Computed values

formula  symmetry  method  remark  result  experimental value
Fm-3m Ca(100) on Pnma Ba3GeO(010)  -  r2SCAN+rVV10 with HSE06 band edges  this method failed a lab check: a barrier's change between two metals on one substrate  Schottky barrier to the conduction band 0.0501 eV; Schottky barrier to the valence band 0.530 eV  -
orthorhombic OsP2(101)/cubic NaBr(100) junction  -  r2SCAN+rVV10  -  work of separation 0.415 J m⁻²; shortest interfacial contact distance 2.96 Å; interfacial dipole 1.13 eV  -
tetragonal TiAl(101)/cubic ZrO2(111) junction  -  r2SCAN+rVV10  -  shortest interfacial contact distance 1.86 Å; interfacial dipole 0.797 eV  -
trigonal Pr2O3(0001)/cubic Si(111) junction  -  r2SCAN+rVV10  -  shortest interfacial contact distance 1.70 Å  -
hexagonal Tm(10-10)/rhombohedral Bi2Te3(0001) junction  -  r2SCAN+rVV10  this method failed a lab check: work of separation  work of separation 2.23 J m⁻²  -
InAlAs2(110) covered by Ru2Si  -  r2SCAN with HSE06 band edges  this method failed a lab check: a barrier's change between two contacts on one III–V crystal; this method failed a lab check: a barrier's change between two nitrides or other such compounds on Si or Ge  Schottky barrier to the conduction band 0.439 eV; Schottky barrier to the valence band 0.922 eV  -
In3AlN4  Cm  HSE06  -  theoretical direct gap Eg^dir 1.41 eV; theoretical band gap including spin-orbit coupling 1.41 eV  -
Fm-3m Ag(100) on Fm-3m GeTe(100)  -  r2SCAN+rVV10 with HSE06 band edges  this method failed a lab check: a barrier's change between two metals on one substrate  Schottky barrier to the conduction band 0.289 eV; Schottky barrier to the valence band -0.00788 eV  -
hexagonal NbSi2  -  r²SCAN  -  rigidity modulus 152 GPa; modulus of elasticity 357 GPa  shear modulus 153.2 GPa (single crystal, resonant ultrasound spectroscopy), Young's modulus 362 GPa
vertical WSi2N4/PtSe2 heterostructure of monolayers  -  r2SCAN+rVV10 with HSE06 band edges  this method failed a lab check: barrier for holes  valence band discontinuity ΔEv (positive if higher in PtSe2) -0.134 eV  -
fcc Cu(110)/chalcopyrite AgGaTe2(110) junction  -  r2SCAN+rVV10  -  shortest interfacial contact distance 2.44 Å; interfacial dipole 0.000306 eV  -
Al0.1875Ga0.8125N/Al0.625Ga0.375N, pseudomorphic on Al0.1875Ga0.8125N(10−10)  -  HSE06 + spin-orbit coupling  this method failed a lab check: barrier for holes  valence band discontinuity ΔEv (positive if higher in Al0.1875Ga0.8125N) 0.356 eV  -